Computed values

Crystal & Symmetry & System & Functional & Remark & Cell volume per atom [A^3/atom] & observed \\
\hline
Al$_{3}$Ru$_{4}$W & #139 & [100] axis strained uniaxially by -2.25% & r2SCAN+D3(BJ) & - & 13.4 & - \\
Ag$_{3}$Pt & #221 & [001] axis strained uniaxially by -1% & EAM (force field) & - & 15.9 & - \\
HgMg$_{3}$S$_{2}$Te$_{2}$ & #156 & - & r2SCAN & - & 28.3 & - \\
Mg4ZnO5 & I4/mmm & - & PET-OMat-S (machine-learned potential) & - & 9.8 & - \\
LiRu$_{2}$Si & #225 & - & MACE-MPA-0 (machine-learned potential) & - & 12.3 & - \\
I$_{4}$LiNa$_{2}$Tl & #65 & biaxially strained by -0.5% in the (010) plane & PBEsol & - & 32.7 & - \\
GaIn$_{2}$N$_{4}$Sc & #25 & - & SevenNet-0 (machine-learned potential) & - & 12.0 & - \\
AsCl$_{2}$F$_{2}$Rb & #5 & - & PBEsol & - & 28.8 & - \\
ordered Hf$_{0.5}$Ti$_{0.5}$S$_{2}$ & #10 & - & rVV10 & - & 21.5 & - \\
N$_{2}$PSnTi$_{4}$ & #187 & - & HISS & - & 12.9 & - \\
KTaO3 & Pm-3m & -1% uniaxial strain along [111] & rev-vdW-DF2 & - & 12.6 & unstrained KTaO3 (Pm-3m): volume = 12.69 Å³/atom (298 K, diffraction) \\
Cu$_{2}$Pt & #139 & - & LDA & - & 12.2 & - \\
WV4C5 & P-6m2 & - & optB86b-vdW & - & 9.5 & - \\
Ba2AuBi & Fm-3m & - & SCAN & - & 35.7 & - \\
Cu$_{2}$KSbSe$_{4}$ & #121 & - & HISS & doubtful: it relaxed to a cell whose proportions differ from the given one's by over 8% & 26.4 & - \\
NaZnSeH & R-3m & +0.75% biaxial strain in the (11-20) plane & PBEsol & - & 18.2 & - \\